In experiments on TaTe2 (C2/m), the density is 9.4 g/cm³. When tantalum ditelluride (P6_3/mmc) is calculated with r²SCAN+rVV10, the lattice constant a is 3.699 Å, the lattice constant c is 27.67 Å, the density is 8.837 g/cm³, the mean distance to the nearest neighbour is 2.797 Å and the shortest distance from Ta to another atom is 2.796 Å.
When Zr5Cu3 (P4/mmm) (+1.5% biaxial strain in the (001) plane) is calculated with r²SCAN, the lattice constant a is 3.258 Å, the lattice constant c is 14.32 Å, the density is 7.066 g/cm³, the mean distance to the nearest neighbour is 2.849 Å, the shortest distance from Zr to its first shell of neighbours is 2.823 Å and the longest distance from Zr to its first shell of neighbours is 3.403 Å.
We ran r²SCAN on Ge4S3Te (C2/m) and found that its lattice constant a is 13.17 Å, its lattice constant b is 3.919 Å, its lattice constant c is 6.735 Å, its density is 4.968 g/cm³, its mean distance to the nearest neighbour is 2.639 Å and its β of the conventional cell is 98.44 °.
We ran r²SCAN on Ga2Al4N5P (P3m1) and found that its lattice constant a is 3.233 Å, its lattice constant c is 15.97 Å, its density is 4.003 g/cm³ and its mean distance to the nearest neighbour is 1.934 Å.
We ran r²SCAN on LaPdCuZn (R3m) and found that its lattice constant a is 4.359 Å, its lattice constant c is 14.62 Å, its density is 7.752 g/cm³, its mean distance to the nearest neighbour is 2.667 Å, its shortest distance from Pd to its first shell of neighbours is 2.586 Å and its longest distance from Pd to its first shell of neighbours is 3.134 Å.
Experiment gives C18H10Cl2O2S2 (P-1) a = 3.861, b = 8.825, c = 11.232 Å (single crystal, 130 K, single-crystal X-ray diffraction, on the paper's own axes). When C18H10Cl2O2S2 (P-1) is calculated with HSE06+D3, the lattice constant a is 3.954 Å, the lattice constant b is 8.844 Å, the lattice constant c is 11.22 Å, the density is 1.676 g/cm³, the mean distance to the nearest neighbour is 1.264 Å and the shortest distance from O to its first shell of neighbours is 1.224 Å.
We ran r²SCAN on WMo (Cmm2) (+1% biaxial strain in the (001) plane) and found that its lattice constant a is 3.193 Å, its lattice constant b is 4.525 Å, its lattice constant c is 17.73 Å, its density is 14.50 g/cm³, its mean distance to the nearest neighbour is 2.730 Å and its shortest distance from W to its first shell of neighbours is 2.728 Å.
When Fe7Sn (I4/mmm) (-2% uniaxial strain parallel to [001]) is calculated with PBEsol, the lattice constant a is 4.055 Å, the lattice constant c is 11.66 Å, the density is 8.827 g/cm³, the mean distance to the nearest neighbour is 2.462 Å, the shortest distance from Sn to its first shell of neighbours is 2.571 Å and the longest distance from Sn to its first shell of neighbours is 2.914 Å.
When Ti3Co2Cu2 (I4/mmm) (at 12 GPa) is calculated with PBEsol, the lattice constant a is 2.923 Å, the lattice constant c is 19.75 Å, the density is 7.647 g/cm³, the mean distance to the nearest neighbour is 2.470 Å, the shortest distance from Co to its first shell of neighbours is 2.446 Å and the longest distance from Co to its first shell of neighbours is 2.923 Å.
In the lab, unstrained IrTe6Br3 (R-3c) shows a = 14.624, c = 9.848 Å (X-ray cell quoted from ICSD 423673). We ran r²SCAN+rVV10 on IrTe6Br3 (R-3c) (+0.75% uniaxial strain parallel to [0001]) and found that its lattice constant a is 14.76 Å, its lattice constant c is 9.919 Å, its density is 6.372 g/cm³, its mean distance to the nearest neighbour is 2.757 Å, its shortest distance from Ir to its first shell of neighbours is 2.681 Å and its longest distance from Ir to its first shell of neighbours is 2.681 Å.
When CO2 (solid, Pa-3) at ambient pressure is measured, the density is 1.53 g/cm³ (solid). We ran HSE06+D3 on carbon dioxide (P4_2/mnm) (under an applied pressure of 2 GPa) and found that its lattice constant a is 4.089 Å, its density is 1.894 g/cm³, its mean distance to the nearest neighbour is 1.161 Å, its shortest distance from O to its first shell of neighbours is 1.161 Å, its longest distance from O to its first shell of neighbours is 1.161 Å and its change in volume is -14.88 %.
As measured, unstrained PdCoO2 (3R delafossite, R-3m) has a = 2.83, c = 17.745 Å (powder X-ray diffraction). We ran r²SCAN on PdCoO2 delafossite (-1% uniaxial strain parallel to [0001]) and found that its lattice constant a is 2.834 Å, its lattice constant c is 17.58 Å, its density is 8.042 g/cm³, its mean distance to the nearest neighbour is 1.913 Å, its shortest distance from Pd to its first shell of neighbours is 1.984 Å and its longest distance from Pd to its first shell of neighbours is 1.984 Å.
When CuNbN2 (R-3m) is measured, a = 3.142, c = 17.385 Å (powder). We ran HSE06 on delafossite-type CuNbN2 and found that its lattice constant a is 3.134 Å, its lattice constant c is 17.38 Å, its density is 6.216 g/cm³ and its mean distance to the nearest neighbour is 1.913 Å.
When YZrGe (I4/mmm) is calculated with r²SCAN, the lattice constant a is 4.153 Å, the lattice constant c is 15.95 Å, the density is 6.101 g/cm³ and the mean distance to the nearest neighbour is 2.970 Å.
When Rb2KNb3O9 (P3m1) (under an applied pressure of 12 GPa) is calculated with HSE06, the lattice constant a is 5.579 Å, the lattice constant c is 6.847 Å, the density is 5.692 g/cm³, the mean distance to the nearest neighbour is 2.060 Å, the shortest distance from Nb to its first shell of neighbours is 1.888 Å and the longest distance from Nb to its first shell of neighbours is 1.893 Å.
We ran r²SCAN on InAl3P3Sb (Pmm2) and found that its lattice constant a is 4.064 Å, its lattice constant b is 4.065 Å, its lattice constant c is 11.52 Å, its density is 3.583 g/cm³, its mean distance to the nearest neighbour is 2.448 Å and its shortest distance from Al to its first shell of neighbours is 2.398 Å.